r²SCAN+rVV10, from the optical spectrum gives LiHfSe2 in R-3m a plasma frequency ωp of the free electrons of 4.29 eV.

r2SCAN meta-GGA gives BiO6Sr2V in Cmc21, no. 36 an electron effective mass of 13.25 m_e.

r²SCAN, of the electrons alone, at long wavelengths predicts that Br3CdPZn2 in Pm, no. 6 has a n_max − n_min of 0.054 and a refr. index of 2.148.

r2SCAN meta-GGA gives YCoH3 in Pm-3m a density of 5.87 g/cc, a decomposition energy (negative if stable) of 135 meV per atom, an energy of cohesion of 3.61 eV/atom and a density of states at the Fermi energy of 0.32 per eV per atom.

a calculation of effective masses (r²SCAN on HSE06's structure, without spin-orbit coupling) predicts that CsNaO in P4/nmm, no. 129 has an averaged hole mass from the r2SCAN meta-GGA of 4.71 m_e, an electron effective mass for density of states calculations of 0.42 m_e, an electron effective mass in the lightest direction of 0.41 m_e, a m*e along the heaviest axis of 0.45 m_e, an energy separation to the next conduction band at the CBM of 1.62 eV and a valence-band DOS effective mass of 16.57 m_e.

PET-OMat gives Li3NiO5U in Cm, no. 8 a temperature derivative of pressure at constant volume and 300 K from a machine-learned interatomic potential of 3.65 MPa/K.

r2SCAN meta-GGA gives glaserite-type LuO8P2Rb3 a volume per atom of 15.9 Å3/atom.

r2SCAN meta-GGA predicts that Al6Ba7NiSi7 in P-6m2, no. 187 has a ΔHf of -0.45 eV/atom.

r2SCAN meta-GGA predicts that NaSbTe2 in Fd-3m, no. 227 has a total (electronic + ionic) dielectric constant of 131.7.

r2SCAN meta-GGA gives Br3InPb in Cmcm, no. 63 a volume per atom of 34.9 Å3/atom.

HSE06 hybrid DFT predicts that BaGa2O4 in Cm, no. 8 has a calculated minimum direct energy gap of 4.96 eV, a density of 4.78 g/cc and a decomposition energy (negative if stable) of 80 meV per atom.

r2SCAN meta-GGA predicts that SrS3 in Imm2 has a density of 2.79 g/cc.

G0W0@r²SCAN gives PS4Tl3 in I-43m, no. 217 (start: r²SCAN) a lowest direct QP gap from one-shot GW starting from r2SCAN of 2.93 eV and a direct QP gap minus fundamental QP gap (G_0W_0 from r2SCAN) of 0.04 eV. Experimentally, PS4Tl3 (Pnma) has a band gap of 2.0 eV (from S K emission and absorption edges, error 0.2 eV, X-ray emission and absorption).

r2SCAN meta-GGA predicts that Cd4PdS4 in P-43m, no. 215 has a density of 5.29 g/cc, a decomposition energy (negative if stable) of 209 meV per atom, an energy of cohesion of 2.77 eV/atom and a density of states at the Fermi energy of 0.13 per eV per atom.

r2SCAN meta-GGA predicts that CaO4Sc2 in Fd-3m, no. 227 has a total (electronic + ionic) dielectric constant of 16.3.

r2SCAN meta-GGA predicts that CCdFKO3 in P-6c2, no. 188 has a calculated band gap of 3.70 eV. When CCdFKO3 (P-6m2) is measured, the optical gap is 5.46 eV (powder, UV-vis diffuse reflectance).

r²SCAN+rVV10 gives NaSbB6O12 in P-3 a ΔHf of -2.35 eV/atom.

DFT (PBEsol) gives RhZn2 in Cmcm a total magnetic moment per atom of 0.00 μB per atom.

r²SCAN+rVV10 predicts that BaCu2SnTe4 in Ama2, no. 40 has a total magnetic moment per atom of 0.00 μB per atom.

r2SCAN meta-GGA predicts that Ba2As in P-3m1 has a ΔHf of -1.09 eV/atom.

rev-vdW-DF2 predicts that Br2ClI in P21/m, no. 11 has a ΔHf of -0.12 eV/atom.

r²SCAN+rVV10 gives RbTe3Tl in Cm, no. 8 a volume per atom of 36.5 Å3/atom.

r²SCAN, Reuss's bound at 300 K gives ordered Cs0.5K0.5MgF3 in Pm-3m, no. 221 a r2SCAN Reuss-averaged bulk modulus at 300 K of 68 GPa.

r2SCAN meta-GGA gives Bi2ClLaO4 in P4/mmm, no. 123 a calculated band gap of 1.67 eV. Experiment gives Bi2ClLaO4 (P21/c) a band gap of 2.79 eV (powder, optical absorption edge).

r2SCAN meta-GGA predicts that monoclinic fergusonite LuNbO4 has a maximum zone-center phonon frequency without the nonanalytic correction of 812 cm^-1, a position of the strongest Raman peak between 120 and 400 cm⁻¹ of 324 cm^-1, an absolute Raman efficiency of the dominant line in the 120–400 cm⁻¹ window of 274.1 10⁻⁹ per cm and steradian, a total Raman dS/dΩ (non-LO modes, 120–400 cm⁻¹) of 615.9 10⁻⁹ per cm and steradian and an integrated intensity of the strongest Raman peak between 120 and 400 cm⁻¹ relative to the total above 50 cm⁻¹ (LO modes excluded) of 19 %.

BEEF-vdW gives Ca4N in P-3m1, no. 164 a density of 1.87 g/cc and a density of states at the Fermi energy of 0.59 per eV per atom.

r²SCAN+D4 predicts that AgC2O6Rh in P63/m, no. 176 has a ΔHf of -1.12 eV/atom.

r2SCAN meta-GGA gives FeGeSe2 in Pmn21, no. 31 a largest site-resolved magnetic moment of 3.12 Bohr magnetons, a net magnetization of 0.00 T and a lowest energy among non-FM spin configurations, referenced to FM of -300 meV per magnetic atom.

HSE06 hybrid DFT gives HNaS in P21/m, no. 11 a calculated minimum direct energy gap of 4.42 eV.

r²SCAN+rVV10 predicts that AlBiCl4Se in I-4, no. 82 has a density of 3.82 g/cc, a decomposition energy (negative if stable) of 5 meV per atom and an energy of cohesion of 3.44 eV/atom.

r²SCAN+rVV10 gives SrPt2As2 in P4/nmm a total magnetic moment per atom of 0.00 μB per atom.

r2SCAN meta-GGA gives AgNbO3 in Pm-3m, no. 221 a volume per atom of 12.4 Å3/atom. Measurements on AgNbO3 (Pbcm) find a volume of 12.15 Å³/atom (292 K, diffraction).